Computed values

Ti₂AlN MAX phase by G₀W₀@r²SCAN → G0W0 quasiparticle lifetime of electrons 2 eV above the Fermi level 5.3 fs, single-shot GW inelastic MFP of excited electrons at 2 eV 1.4 nm, single-shot GW inelastic MFP of excited electrons at 5 eV 0.5 nm, hot-hole lifetime at 2 eV (G0W0) 5.3 fs, hot-hole inelastic mean free path λ_h at 2 eV from one-shot GW 1.8 nm
tetragonal Ba₂CuTeO₆ in I4/mmm by r²SCAN+U → magnetization M 0.00 μ_B/atom
Sc2Si in Pnma, (103) surface by r²SCAN+rVV10 → E_surf 1.69 J/m2
MgCoTi(AsO4)3 in R3c by r²SCAN+U → formation energy from the elements -1.88 eV per atom
tetragonal strontium molybdate by DFT-r2SCAN → lattice thermal conductivity κ_a at 300 K from r2SCAN BTE calculations 3.89 W/(m·K), b-axis κ_l at T = 300 K obtained by solving the BTE with the r²SCAN functional 3.89 W/(m·K), c-axis lattice thermal conductivity at 300 K from the Boltzmann transport equation with r2SCAN 3.32 W/(m·K), phonon MFP at 50% of cumulative κ_L at 300 K from the Boltzmann transport equation with r2SCAN 16.5 nm, average LTC at 300 K excluding isotope scattering, from r2SCAN Boltzmann transport calculations 3.76 W/(m·K), four-phonon contribution to the total scattering rate of heat-carrying phonons at 300 K (BTE, r2SCAN) 7.8 % [expt.: thermal conductivity = 4.2 W/(m K) (in the basal plane, 300 K), thermal conductivity = 4.2 W/(m K) (tetragonal, single crystal, along c, 300 K)]
tetragonal ThSiO₄ (thorium silicate) in I4₁/amd by Boltzmann equation in the hybrid HSE06 → fractional contribution of the wave-like channel to κ_ph at T = 300 K (BTE, HSE06 force constants) 1.92 %, lattice thermal conductivity anisotropy ratio κ_max/κ_min at 300 K (BTE, HSE06) 1.34, κ_L along the lowest-κ direction at 300 K (HSE06, BTE) 13.97 W/(m·K), average frequency-normalised phonon broadening at 300 K at the HSE06 level 0.9 %, direction-averaged lattice thermal conductivity κ_lat at 300 K from the HSE06 phonon BTE 15.55 W/(m·K)
Li2Mn3(BO3)3 in P1 by r²SCAN+U with the gap of HSE06, with independent particles → imaginary refractive index k of the film at 193 nm 0.24, index of refraction of the film at 193 nm 1.90
Ag3AsO4 in P-43n by Meep, on r²SCAN with the gap of HSE06 → wire-grid polarizer extinction ratio at 248 nm 6.7 dB, 248 nm transmittance as a wire-grid polarizer 76 %
SrLa2Bi2Mg3O12 in P1 by r²SCANh, of the electrons alone, at long wavelengths → linear birefringence 0.016, refractive index n 2.020
rhombohedral MgSn(BO₃)₂ in R-3 by r²SCAN's bands fitted to HSE06's (with spin-orbit coupling) → HSE06 band gap of the underlying bands, including spin–orbit coupling 5.92 eV
orthorhombic YGe₃ in Cmcm, (131) face by DFT-PBEsol → E_surf 1.01 J/m2
CaGe4O9 in C2 by DFT-HSE06 → calculated minimum direct energy gap 5.18 eV, calculated band gap in the presence of spin-orbit coupling 5.18 eV, ρ 4.63 g/cc, decomposition energy (negative if stable) 23 meV/atom [expt.: CaGe4O9 (hexagonal): density = 4.61 g/cm³]
orthorhombic Y₂AlGe₃ in Pnma by Meep, on r²SCAN → wire-grid polarizer extinction ratio at 365 nm 35.9 dB, 365 nm transmittance as a wire-grid polarizer 65 %
monoclinic Pt₂PdSi in C2/m by DFT-r2SCAN → calculated bandgap energy 0.00 eV
pyrite-type rhodium dioxide by DFT-r2SCAN → phonon MFP at 50% of cumulative κ_L at 300 K from the Boltzmann transport equation with r2SCAN 161.0 nm, four-phonon contribution to the total scattering rate of heat-carrying phonons at 300 K (BTE, r2SCAN) 2.0 %, κ_L(isotopically pure)/κ_L(natural) − 1 (r2SCAN, 300 K) 0.2 %
tetragonal Ta₅GaSn₂ in I4/mcm, (210) face by DFT-r2SCAN → work function 4.23 eV
InAl2N3 in Cmc21 by HSEsol → formation energy from the elements -1.07 eV per atom
beta-VTeO₄, (100) face by DFT-r2SCAN → E_surf 0.35 J/m2
orthorhombic HfOsSi in Ima2 by DFT-r2SCAN → magnetization M 0.00 μ_B/atom
cubic MgCu₄In in F-43m by DFT-r2SCAN → formation energy from the elements -0.12 eV per atom
orthorhombic CdSiAsP in I2₁2₁2₁ by HSE06 with spin-orbit coupling where it matters, averaged at 300 K, over all directions → ⟨m_h*⟩ (HSE06) 0.386 mₑ
orthorhombic Cu₂MnSiS₄ in Pmn2₁ by Meep, on r²SCAN with the gap of HSE06 → wire-grid polarizer extinction ratio at 248 nm 22.6 dB, 248 nm transmittance as a wire-grid polarizer 48 %
monoclinic Sc₄SbS₂ in C2/m by r²SCAN+rVV10 → shear modulus 40 GPa, elastic modulus 101 GPa
trigonal Ti₄Al₂CO in P-3m1 by DFT-r2SCAN → clean-limit London penetration depth (r2SCAN, with any spin-orbit correction) 82 nm, clean-limit coherence length 1551 nm, electron–phonon coupling constant times mean square phonon energy (r2SCAN, including any spin–orbit correction) 414 meV², Allen-Dynes logarithmic average frequency ω_ln (r2SCAN, any SOC correction included) 27.6 meV
orthorhombic Sr₂Au₃Bi in Fmmm, (111) face by DFT-r2SCAN → work function 3.72 eV
orthorhombic NaV₂O₄ in Pmmn by HSE06, on the structure from r²SCAN+U → electronic dielectric constant 4.85
tetragonal Sr₅Sn₃ in I4/mcm, wavelength: 633, thickness: 10 by PBEsol, from the optical spectrum → conduction-electron plasma energy 1.14 eV
monoclinic OsAsP in P2/m by r²SCAN+rVV10 → ρ 10.37 g/cc, decomposition energy (negative if stable) 42 meV/atom, energy of cohesion 5.48 eV per atom
NiAs-type scandium monotelluride in P6₃/mmc by the Boltzmann equation for a metal (r²SCAN, scaled by Ziman's formula, with PBEsol's spin-orbit correction) → phonon-limited resistivity at 77 K from the Ziman formula (r2SCAN, including any spin-orbit correction) 7.18 μΩ cm
orthorhombic K₂AuBi in Cmcm by rev-vdW-DF2 → magnetization M 0.00 μ_B/atom
monoclinic BaSnI₄ in P2/c by DFT-HSE06 → volume 45.2 Å³/atom
tetragonal Zn₂OSe in I-42d by DFT-r2SCAN → max. principal κ_L (300 K, BTE, r2SCAN) 12.27 W/(m·K)